First-principles data

RuCo3Ni2 (Pmmm)
functional: WC
near-Fermi-level density of states (DOS, window half-width ≈ 0.2 eV): 1.311 states/eV per atom
spin polarisation near the Fermi level: -29.65 %
max. atomic spin moment m$_{s}$: 1.677 Bohr magnetons

NiSr$_{2}$TeO$_{6}$ (I4/m)
functional: r²SCAN
remark: not the ground state
magnetic moment per atom: 0.20 μB per atom

Cs2Pb2Br3I3 (Pmmm)
functional: GGA-PBE
remark: without LO-TO splitting
highest optical phonon frequency at Γ: 108 1/cm

Pt3IrSi4 (Cm), -1.5% uniaxial strain along [001]
functional: GGA-PBEsol
near-Fermi-level density of states (DOS, window half-width ≈ 0.4 eV): 0.216 states/eV per atom
energy difference ΔE with respect to the unstrained lattice: 2.400 meV atom⁻¹
applied uniaxial stress (σ > 0 for tension): -3.441 GPa

β-Hg$_{3}$K$_{2}$Ge$_{2}$S$_{8}$, uniaxially strained by +1.5% along [100]
functional: HSE06@PBE
calculated VBM–CBM gap: 2.36 eV
observed: unstrained Hg3K2Ge2S8 (monoclinic, C2): band gap 2.7 eV

TiPt (P4/mmm)
functional: GGA-PBEsol
near-Fermi-level density of states (DOS, window half-width ≈ 0.4 eV): 1.134 states/eV per atom

HfTe$_{2}$ (P-3m1)
functional: PBE+D3(BJ)
V/N: 28.6 A^3/atom

BaSrOSe (P4/mmm), at 2 GPa
functional: vdW-DF-C09
V/N: 25.8 A^3/atom

WTiN$_{2}$ (R-3m), P = 6 GPa
functional: GGA-PBEsol
relative change in volume ΔV/V$_{0}$: -1.648 %

AlCoTa (Cmmm)
functional: GGA-PBEsol
formation energy: -0.20 eV per atom

AuCs$_{2}$AsI$_{6}$ (P4/mmm), P4/mmm ordering, 67% unlike pairs
functional: PET-MAD-S 1.6 (machine-learned potential)
V/N: 39.8 A^3/atom

Ag2TaNbO6 (R-3)
functional: SevenNet-l3i5 (machine-learned potential)
G$_{Hill}$: 60.23 GPa
Hill-averaged Young's modulus: 161.4 GPa
single-crystal elastic constant C11: 255.0 GPa
single-crystal elastic constant C12: 113.7 GPa
single-crystal elastic constant C13: 133.0 GPa
single-crystal elastic constant C33: 237.9 GPa

AlCuLa$_{4}$O$_{8}$ (C2/m)
functional: GGA-PBEsol
V/N: 13.4 A^3/atom

TiO$_{2}$ (P4$_{2}$/nmc)
functional: HSE06
calculated VBM–CBM gap: 4.02 eV
observed: TiO2 (phase not stated): band gap 3.05 eV (above 800 K)

wurtzite ZnS (P63mc)
functional: GGA-PBE
bulk modulus: 69 GPa
observed: bulk modulus 76 GPa (single crystal)

Pb$_{2}$SbBr (P3m1), +1.5% (0001) biaxial strain
functional: PBE0@PBE
calculated smallest valence-to-conduction band gap at the same k-point: 1.315 eV

Pb2ZrTiO6 (I4mm)
functional: GGA-PBE
V/N: 14.2 A^3/atom

HfCl$_{4}$ (P2/c)
functional: PBE+D3(BJ)
V/N: 27.3 A^3/atom
observed: volume 27.35 Å³/atom (diffraction)

WMoGeSi3 (Cm)
functional: GGA-PBEsol
V/N: 13.7 A^3/atom

Ni$_{3}$CoGeSi$_{3}$ (Pm), -2.4% (001) biaxial strain
functional: LDA
V/N: 11.5 A^3/atom

Al$_{3}$P$_{2}$As (Imm2)
functional: GFN1-xTB (tight binding)
remark: without LO-TO splitting
highest optical phonon frequency at Γ: 402 1/cm

Cr$_{4}$BiLiO$_{8}$ (I-4m2)
functional: PW91
calculated smallest valence-to-conduction band gap at the same k-point: 1.453 eV

HfSiC$_{2}$ (R3m)
functional: AM05
V/N: 12.9 A^3/atom

Ge2SbAlS5, sheet, -0.8% biaxial strain in its plane
functional: RPBE
remark: doubtful
ionisation energy: 4.51 eV